Calculated properties

crystal, symmetry, system, method, remark, result, observed
orthorhombic ordered Sn0.5Ge0.5O2, "Cmmm, No. 65", -, r2SCAN, -, volume 11 Å³ per atom, -
monoclinic ordered In0.25Ga0.25Al0.5N, "Pm, No. 6", "neutral missing Al atom (v_Al) (site 3 of 4), periodic cell with 32 atoms", EV93, "doubtful: the cell, or its vacuum, may be too small for this result", net μ_spin per cell 0.998 μB; largest atomic spin magnetic moment 0.441 μB, -
monoclinic As2BaMnO8, "C2/m, No. 12", "neutral missing As atom (v_As), periodic cell with 36 atoms", PBEsol+DMFT, not the ground state, maximum long-time d-shell magnetic moment in the paramagnetic phase 3.071 μB; maximum equal-time d-shell moment 3.260 μB, -
Au2CaMg, -, "thin film exposing the (10-10) face, about 9 Å thick, orientation given in the ordered crystal's axes, with zinc in place of the outermost gold", HSE06, -, theoretical band-gap energy 0.0 eV, -
monoclinic Fe3Li4NbO12, "P2, No. 3", -, r2SCAN, not the ground state; doubtful, theoretical max. energy gap near E_F 0.359 eV; theoretical energy gap between occupied and unoccupied states 0.359 eV, -
(11-20)-oriented NiAs-type titanium monosulphide surface, -, film thickness 8.0 Å, AM05, doubtful: it includes the strain energy of another functional's geometry, specific surface energy 1.4 J m-2, -
tetragonal PPd8Zn2, "P4/mmm, No. 123", "Al substituting for Zn (Al_Zn), on 1 of 8 sublattice sites", r²SCAN+D3(BJ), -, N(E) within ~0.4 eV of E_F 0.597 states/eV per atom, -
Po, Pm-3m, -, PET-MAD-S 1.6 (machine-learned potential), -, volume 37 Å³ per atom, "volume = 37.43 Å³/atom (283 K, diffraction)"